| formula | symmetry | system | experimental value | functional | volume [Å3/atom] |
|---|---|---|---|---|---|
| InAg2Ca | I4/mmm | - | - | PBEsol | 20.8 |
| CoCuSn2 | P-3m1 | - | - | r2SCAN | 17.6 |
| gold | R-3m | - | Au (Fm-3m): volume = 16.96 Å³/atom (diffraction) | r2SCAN | 17.6 |
| Pb2ZnMgBr8 | C2/m | uniaxial strain ε = -1.5% along [010] | - | PET-MAD-S 1.6+D3(BJ) (machine-learned potential) | 30.2 |
| GaSeI | P21/m | - | - | LDA | 30.0 |
| LuInSe2 | Cm | - | - | BEEF-vdW | 29.0 |
| VCsCl6 | R-3 | - | - | PET-OMAD-S (machine-learned potential) | 26.5 |
| GaGeSb | P-3m1 | - | - | MS1 | 27.0 |
| Hg4SiGe3Te4 | P3m1 | - | - | PBEsol | 25.4 |
| AuPtAg10 | Fmmm | - | - | HSE12s | 17.5 |
| CuCo7 | Fm-3m | - | - | r2SCAN | 10.9 |
| CdNaTlO2 | C2/m | - | - | HSE06 | 18.4 |
| Nb4Mn | I4/m | +1% biaxial strain in the (001) plane | - | PBEsol | 16.3 |
| cubic cadmium(II) selenide | F-43m | uniaxial strain ε = +1.5% along [111] | unstrained CdSe (P63mc): volume = 28.05 Å³/atom (diffraction) | PBEsol | 28.4 |
| AlCaAsO | P63mc | - | - | r²SCAN+D3(BJ)-ATM | 18.3 |
| ScLu3S4F4 | I4mm | - | - | HSE06 | 15.0 |
| AgBaCl6 | R-3m | - | - | r2SCAN | 26.2 |
| AuTa2Si | P4/mmm | - | - | HSEsol | 15.8 |
| ordered Hf0.5Zr0.5O2 | I-4m2 | biaxially strained by -1.5% in the (001) plane | - | PBEsol | 13.8 |
| ZnNiLa2 | Amm2 | under 4.5 GPa pressure | - | PET-OMat-S (machine-learned potential) | 23.1 |
| Ca6ZrSe8 | Fm-3m | at 4 GPa | - | r²SCAN+D3(BJ)-ATM | 24.9 |
| Zn3MgHg2S4Se2 | Pm | - | - | r2SCAN | 23.1 |
| NiCoO2 | R-3m | +2.4% biaxial strain in the (0001) plane | - | rigid-ion Morse (force field) | 13.8 |
| CuAgAl10 | C2/m | - | - | PBEsol | 15.7 |